Computed values

| compound | symmetry | method | volume [Å³/atom] | observed |
|---|---|---|---|---|
| Ag2CdGeSeTe3 | Cm | HSE | 30.9 | - |
| TaIrCu3Ni | R3m, No. 160 | GGA-PBEsol | 12.3 | - |
| Fe3Co2Ni3 | P4mm, No. 99 | SevenNet-l3i5 (machine-learned potential) | 10.7 | - |
| C40 CrSi2 | P6_222, No. 180 | GGA-PBEsol | 11.6 | volume = 12.02 Å³/atom (diffraction) |
| Ag2In4AsPTe4 | C222, No. 21 | r²SCAN | 31.5 | - |
| tetragonal BaMoO4 | - | GGA-PBEsol | 16.5 | volume = 16.67 Å³/atom (298 K, diffraction) |
| Sc2Zr2Ag | I4/mmm | GGA-PBEsol | 21.2 | - |
| CdZn2SeTe2 | I-4m2, No. 119 | GGA-PBEsol | 27.9 | - |
| Fe2Ir | C2/m, No. 12 | r²SCAN | 12.9 | - |
| Mg2Ga2S2Se3 | P-3m1 | r2SCAN+D3(BJ) | 21.9 | - |
| TiGa2F8 | C2/m, No. 12 | PET-MAD-S 1.6 (machine-learned potential) | 13.3 | - |
| Sc4SiSe3 | I4/mmm | GGA-PBEsol | 19.7 | - |